{"compound": "rhombohedral IrRbS2", "space_group": "R-3m", "method": "LDA", "mean atomic volume [Å^3/atom]": 19.9}
{"compound": "trigonal Al3GaAs3Sb", "space_group": "P3m1", "system": "ε_biax = -1.2% in the (0001) plane", "method": "HSE06", "mean atomic volume [Å^3/atom]": 24.0}
{"compound": "Ga3AlAs2Sb2", "space_group": "Pmm2", "system": "-0.8% biaxial strain in the (100) plane", "method": "MACE-MPA-0+D3(BJ) (machine-learned potential)", "mean atomic volume [Å^3/atom]": 25.4}
{"compound": "monoclinic PtLa4", "space_group": "P2/m", "method": "HISS", "remark": "doubtful: it relaxed to a cell whose proportions differ from the given one's by over 8%", "mean atomic volume [Å^3/atom]": 37.6}
{"compound": "tetragonal AuPdSc2", "space_group": "P4/mmm", "method": "PBEsol", "mean atomic volume [Å^3/atom]": 18.2}
{"compound": "tetragonal Mo4W2TaTi", "space_group": "P4/mmm", "method": "r2SCAN", "mean atomic volume [Å^3/atom]": 15.9}
{"compound": "trigonal Al3NiRu2", "space_group": "P-3m1", "system": "ε_biax = +4.5% in the (0001) plane", "method": "HSE06", "mean atomic volume [Å^3/atom]": 13.5}
{"compound": "tetragonal AlNi6Hf", "space_group": "P4/mmm", "method": "HSE06", "mean atomic volume [Å^3/atom]": 11.8}
{"compound": "tetragonal CdRb2F2Cl2", "space_group": "I4/mmm", "system": "P = 3 GPa", "method": "PET-MAD-S 1.6+D3(BJ) (machine-learned potential)", "mean atomic volume [Å^3/atom]": 21.5}
{"compound": "hexagonal GaInZn4O7", "space_group": "P63/mmc", "system": "under uniaxial strain of +1% in the [1-100] direction", "method": "r2SCAN", "mean atomic volume [Å^3/atom]": 11.8}
{"compound": "trigonal Cd2CaAs2", "space_group": "P-3m1", "method": "PBEsol", "mean atomic volume [Å^3/atom]": 23.5, "expt.": "volume 23.99 Å³/atom (diffraction)"}
{"compound": "monoclinic CdZn2Ge3As6", "space_group": "C2", "method": "HSE06", "mean atomic volume [Å^3/atom]": 23.6}
{"compound": "rhombohedral RuSc2PbO6", "space_group": "R3", "system": "ε_biax = +1% in the (0001) plane", "method": "PBEsol", "mean atomic volume [Å^3/atom]": 12.6}
{"compound": "HfNiP", "space_group": "P-6m2", "method": "WC", "mean atomic volume [Å^3/atom]": 14.2}
{"compound": "hexagonal Al3NiIr2Ti3", "space_group": "P-62m", "system": "ε_biax = +4.5% in the (0001) plane", "method": "LDA", "mean atomic volume [Å^3/atom]": 14.9}
{"compound": "cubic Sc2MgO4", "space_group": "Fd-3m", "method": "rigid-ion Morse (force field)", "mean atomic volume [Å^3/atom]": 12.0}
{"compound": "FeSi2", "space_group": "Fm-3m", "system": "+1% biaxial strain in the (111) plane", "method": "r2SCAN+rVV10", "mean atomic volume [Å^3/atom]": 12.8, "expt.": "unstrained FeSi2 (P4/mmm): volume 12.47 Å³/atom (diffraction)"}
{"compound": "orthorhombic ZnAuCsTe2", "space_group": "Cmme", "method": "optB88-vdW", "mean atomic volume [Å^3/atom]": 35.5}
{"compound": "Cu2HgSnTe4", "space_group": "I-42m", "method": "LDA", "mean atomic volume [Å^3/atom]": 28.8}
{"compound": "InGaAl2P4", "space_group": "Amm2", "method": "WC", "mean atomic volume [Å^3/atom]": 21.6}
{"compound": "orthorhombic Sn2GaMn6Si3", "space_group": "Cmmm", "method": "MACE-MPA-0 (machine-learned potential)", "mean atomic volume [Å^3/atom]": 13.9}
{"compound": "monoclinic Pt2PbSrBa2O6", "space_group": "Cm", "method": "r2SCAN", "mean atomic volume [Å^3/atom]": 16.6}
{"compound": "YPd2Cd", "space_group": "P63/mmc", "system": "at 9 GPa", "method": "CHGNet 0.3.0 (machine-learned potential)", "mean atomic volume [Å^3/atom]": 19.0}
{"compound": "cubic AlRhZrMg", "space_group": "F-43m", "method": "r2SCAN", "mean atomic volume [Å^3/atom]": 16.6}